{"compound": "ordered Ga0.5Al0.5As0.5Sb0.5", "space_group": "R3m, rhombohedral", "method": "SCAN", "hole mass (harmonic mean over directions) [m_e]": 0.124}
{"compound": "CdZn2O3", "space_group": "Cm, monoclinic", "method": "r2SCAN", "volume [Å³ per atom]": 13}
{"compound": "ordered RuGe0.5Si0.5", "space_group": "P21, monoclinic", "system": "+0.75% uniaxial strain along [010]", "method": "r2SCAN", "theoretical smallest direct gap [eV]": 0.364, "measured": "unstrained RuGe0.5Si0.5 (alloy, P213): band gap 0.2 eV (electrical transport)"}
{"compound": "vanadium oxyphosphate", "space_group": "C2/m, monoclinic", "method": "PBE", "remark": "doubtful: it includes the strain energy of another functional's geometry", "energy relative to the C2/c structure [meV/atom]": -61.58}
{"compound": "ordered Ge0.75Si0.25", "space_group": "P3m1, trigonal", "system": "-0.5% uniaxial strain along [0001]", "method": "GFN1-xTB (tight binding)", "volume [Å³ per atom]": 24}
{"compound": "AlB2-type tantalum diboride", "method": "r2SCAN", "remark": "without LO-TO splitting", "highest zone-center phonon [cm⁻¹]": 808}
{"compound": "rock-salt cadmium(II) oxide", "method": "PBEsol", "density [g/cm³]": 8.201, "mean distance to the nearest neighbour [Å]": 2.351, "lattice constant a [Å]": 4.703, "mean distance from the Cd site to its 6 nearest neighbours [Å]": 2.351, "measured": "density 8.15 g/cm³ (293 K, crystalline), a = 4.695 Å (cubic)"}
{"compound": "magnesia", "space_group": "Fm-3m, cubic", "system": "-0.8% biaxial strain in the (001) plane", "method": "PBE", "electron effective mass [electron masses]": 0.34}
{"compound": "silicon-III", "method": "LDA", "remark": "without LO-TO splitting", "highest zone-center phonon [cm⁻¹]": 461, "measured": "Si (diamond cubic, Fd-3m): highest zone-centre phonon 520 cm⁻¹ (single crystal, micro-Raman)"}
{"compound": "ordered PbZr0.5Ti0.5O3", "space_group": "P4/mmm, tetragonal", "system": "at 2.5 GPa", "method": "MACE-MPA-0 (machine-learned potential)", "volume [Å³ per atom]": 14}
{"compound": "ordered GeS0.5Se0.5", "system": "atomically thin sheet", "method": "PBE", "ionization energy [eV]": 4.7}
{"compound": "Na2ThF6", "space_group": "P-62m", "method": "r2SCAN", "remark": "without LO-TO splitting", "highest zone-center phonon [cm⁻¹]": 461}
{"compound": "Ga2AlBN4", "space_group": "Cm, monoclinic", "system": "at 6 GPa", "method": "rVV10", "electron effective mass [electron masses]": 0.29}
{"compound": "beta-GaSe", "space_group": "P63/mmc", "method": "LDA", "remark": "without LO-TO splitting", "highest zone-center phonon [cm⁻¹]": 313, "measured": "highest zone-centre phonon 306.4 cm⁻¹ (hexagonal layered (beta), single crystal, Raman scattering)"}
{"compound": "hexagonal molybdenum phosphide", "system": "-2.4% biaxial strain in the (0001) plane", "method": "PBE", "volume [Å³ per atom]": 14, "measured": "unstrained MoP (P-6m2): volume 14.35 Å³/atom (diffraction)"}
{"compound": "ferroelectric lithium tantalate", "method": "PBEsol", "lattice constant a [Å]": 5.139, "lattice constant c [Å]": 13.77, "density [g/cm³]": 7.463, "mean distance to the nearest neighbour [Å]": 1.944, "measured": "a = 5.154, c = 13.783 Å (single crystal), density 7.454 g/cm³ (trigonal, 298 K, X-ray density)"}
{"compound": "Co3NiSiGe", "space_group": "Pm, monoclinic", "method": "revPBE", "density of states within about 0.4 eV of the Fermi level [states/eV per atom]": 0.855, "spin polarisation near the Fermi level [%]": -31.32, "largest spin moment on one atom [μB]": 0.801}
{"compound": "AgMg2GaSe4", "space_group": "Pmn21, orthorhombic", "method": "HSE06@PBE", "theoretical smallest direct gap [eV]": 2.508}
{"compound": "lithium metagermanate", "space_group": "Cmc21, orthorhombic", "method": "LDA", "remark": "doubtful", "hole mass (harmonic mean over directions) [m_e]": 2.776}
{"compound": "ordered ZnSe0.5S0.25Te0.25", "space_group": "Pm, monoclinic", "system": "-0.75% biaxial strain in the (010) plane", "method": "PBE", "electron effective mass [electron masses]": 0.12}
{"compound": "CsCl-type ruthenium aluminide", "method": "LAK", "density of states within about 0.2 eV of the Fermi level [states/eV per atom]": 0.776, "mean Fermi velocity [10⁵ m/s]": 5.696}
{"compound": "AgAlSeTe", "space_group": "Cc", "system": "-2.4% biaxial strain in the (001) plane", "method": "HSE06@PBE", "theoretical smallest direct gap [eV]": 1.970}
{"compound": "SnGe2O6", "space_group": "C2", "system": "+1% biaxial strain in the (010) plane", "method": "LDA", "remark": "doubtful: it relaxed to a cell whose proportions differ from the given one's by over 8%", "electron effective mass [electron masses]": 0.35}
{"compound": "AlCu", "space_group": "P-6m2", "method": "r2SCAN", "density of states within about 0.2 eV of the Fermi level [states/eV per atom]": 0.221, "mean Fermi velocity [10⁵ m/s]": 8.548}
{"compound": "ZrTiN2", "space_group": "P-6m2", "system": "started as P3m1", "method": "PET-OMAD-S (machine-learned potential)", "energy relative to the P-6m2 structure [meV/atom]": 0.00}
{"compound": "HfZrCN", "space_group": "R3m, rhombohedral", "system": "+2% biaxial strain in the (0001) plane, other dimensions held", "method": "PBE", "density of states within about 0.2 eV of the Fermi level [states/eV per atom]": 0.253, "mean Fermi velocity [10⁵ m/s]": 8.116, "energy relative to the unstrained cell [meV/atom]": 17.72, "mean in-plane stress, positive in tension [GPa]": 11.05}
{"compound": "ScMg2TaO6", "space_group": "Fm-3m, cubic", "method": "vdW-DF-C09", "volume [Å³ per atom]": 12}
{"compound": "pyrite-type iron ditelluride", "method": "MACE-MPA-0 (machine-learned potential)", "volume [Å³ per atom]": 20, "measured": "FeTe2 (Pnnm): volume 21.44 Å³/atom (diffraction)"}
{"compound": "Ag12Sn3Sb", "space_group": "Pmm2", "system": "+0.5% uniaxial strain along [100]", "method": "PET-OMat-S (machine-learned potential)", "volume [Å³ per atom]": 20}
{"compound": "ZrWGe4", "space_group": "P2, monoclinic", "system": "+0.5% biaxial strain in the (001) plane", "method": "r²SCAN+SOC", "density of states within about 0.4 eV of the Fermi level [states/eV per atom]": 0.332}
{"compound": "AuCuSn2", "space_group": "R-3, rhombohedral", "system": "+2% biaxial strain in the (0001) plane, other dimensions held", "method": "PET-MAD-S 1.6 (machine-learned potential)", "energy relative to the unstrained cell [meV/atom]": 9.120, "mean in-plane stress, positive in tension [GPa]": 3.341}
{"compound": "LaScPb", "space_group": "I4/mmm", "method": "LDA", "density of states within about 0.2 eV of the Fermi level [states/eV per atom]": 1.578}